| Crystal | Space group | Case | Theory | Remark | Net magnetic moment [μB/atom] | measured |
|---|---|---|---|---|---|---|
| Co5 Mn1 Ni4 | #156 | -1.5% uniaxial strain along [1-100] | DFT-PBEsol | - | 0.90 | - |
| Co3 Rh1 | #65 | - | DFT-r2SCAN | - | 1.67 | - |
| Mg1 Ni1 O4 Si1 | #62 | - | DFT-r2SCAN | - | 0.00 | - |
| Co1 Fe2 Ni1 | #123 | +1% biaxial strain in the (001) plane, other dimensions held | DFT-PBEsol | - | 2.02 | - |
| Fe2PtNi9 | P4/mmm | +1% biaxial strain in the (001) plane | DFT-PBE | - | 0.94 | - |
| MnNi6Al | P4/mmm | - | DFT-PBE | - | 0.67 | Mn0.5Al0.5Ni3 (alloy, Pm-3m): saturation moment per atom = 0.465 μB (Spontaneous magnetisation extrapolated to 0 K) |
| B1 Gd1 Pd3 | #221 | - | revPBE | - | 1.45 | - |
| Al1 Ga3 Mn4 | #47 | - | DFT-PBEsol | - | 1.19 | - |
| CrAsO4 | Cmcm | - | HSEsol | not the ground state | 0.50 | - |
| TiAu2 | I4/mmm | - | DFT-r2SCAN | - | 0.16 | - |
| Cr1 Sb1 | #194 | at 7.5 GPa | PW91 | - | 1.11 | - |
| YCr5Fe7 | Imm2 | +2% biaxial strain in the (001) plane, other dimensions held | DFT-PBEsol | - | 0.59 | - |
| Fe1 Nb1 Se4 | #187 | - | DFT-r2SCAN | - | 0.32 | - |
| Cd1 Co4 Mg1 O6 | #156 | +2.25% biaxial strain in the (0001) plane | PW91 | - | 1.00 | - |
| Bi1 Mn2 O6 Sc1 | #146 | +1.2% uniaxial strain along [0001] | DFT-PBEsol | - | 0.80 | - |
| F5 Mo2 | #15 | - | DFT-r2SCAN | not the ground state | 1.00 | - |
| Fe3 K1 O6 Rb2 | #2 | - | DFT-r2SCAN | - | 0.42 | - |
| Ag1 Ni1 | #65 | - | r2SCAN+rVV10 | - | 0.22 | - |
| Co2Sn3O8 | R-3m | - | PBE+U | - | 0.00 | - |
| Mn2 Ni3 Pt3 | #99 | +3% uniaxial strain along [100] | DFT-r2SCAN | - | 1.34 | - |
| Co5 La3 O14 Zr1 | #1 | - | PBE+U | - | 0.17 | - |
| Cr1 O6 Sn1 Sr2 | #225 | - | DFT-HSE06 | - | 0.20 | - |
| Co1 Cu1 | #221 | - | vdW-DF-C09 | - | 0.72 | - |
| Ba2CoMoO6 | Fm-3m | - | DFT (LDA) | - | 0.30 | - |